Simulation summary

Sn (space group Cmmm) | PBEsol | average volume per atom 27.9 Å3/atom; vs expt.: Sn (I41/amd): volume = 27.05 Å³/atom (diffraction)
Ti3Co3GeSi2 (space group P-62m), under biaxial strain of -1.6% in the (0001) plane | MACE-MPA-0 (machine-learned potential) | average volume per atom 13.1 Å3/atom
Zn2SSe (space group P3m1), +2.4% biaxial strain in the (0001) plane | LDA | average volume per atom 20.9 Å3/atom
Ca4PdO6 (space group R-3c), -2.4% biaxial strain in the (0001) plane | r²SCAN | average volume per atom 12.3 Å3/atom
ScPd4AuZn2 (space group R-3m) | PBE | average volume per atom 15.9 Å3/atom
GaN (space group P63/mmc) | PBE | average volume per atom 10.0 Å3/atom; vs expt.: GaN (P63mc): volume = 11.52 Å³/atom (diffraction)
diamond-cubic Ge | PBE | average volume per atom 24.0 Å3/atom; vs expt.: volume = 22.64 Å³/atom (298 K, diffraction)
InGaN2 (space group R3m) | PBE | average volume per atom 13.9 Å3/atom